* LaPdAl [P-6m2], on the lattice of LaPdGa: BEEF-vdW density of states within about 0.2 eV of the Fermi level 0.911 states/eV per atom, mean Fermi velocity 4.032 10⁵ m/s
* Ga2Al3As4Sb [R3m]: r2SCAN lowest optical phonon at the zone centre (negative if imaginary) 43.89 cm⁻¹, mean lattice thermal conductivity at 300 K 31.48 W/(m K), lattice thermal conductivity across the c axis at 300 K 36.31 W/(m K), lattice thermal conductivity along the c axis at 300 K 21.83 W/(m K), mean lattice thermal conductivity at 300 K with a single isotope of each element 32.03 W/(m K)
* AlB7N8 [P3m1], -1% biaxial strain in the (0001) plane: PBEsol energy relative to the unstrained cell 3.798 meV/atom, mean in-plane stress, positive in tension -9.594 GPa
* weberite-type La3TaO7 [Cmcm], +1% uniaxial strain along [100]: r2SCAN+D3(BJ)+SOC calculated smallest direct gap 4.047 eV; vs experiment: unstrained La3TaO7 (orthorhombic weberite, Cmcm): band gap 4.6 eV
* Lu5N4 [R-3m]: rVV10 volume 15 Å³/atom
* LaNi2Ge [R-3m]: PBEsol calculated band gap 0.0 eV
* aluminum tantalate [P2/c]: PET-OMAD-S (machine-learned potential) bulk modulus 216 GPa
* ε-FeSi-type nickel monosilicide, +1.2% uniaxial strain along [111]: PBEsol volume 11 Å³/atom; vs experiment: unstrained NiSi (Pnma): volume 12.09 Å³/atom (diffraction)
* Mg5SSe4 [R3m]: HSE06 mean electron effective mass 0.22 m_e
* NaInAs2O7 [C2]: r2SCAN lowest optical phonon at the zone centre (negative if imaginary) 54.85 cm⁻¹, mean electronic relative permittivity 3.096, long-wavelength refractive index (mean over directions) 1.760
* At2Cl [C2]: HSE06+D3(BJ) calculated smallest direct gap 1.671 eV
* Cs2H2FCl3 [Fmm2], +1.2% uniaxial strain along [100]: r2SCAN (remark: without LO-TO splitting) highest zone-center phonon frequency 2833 cm-1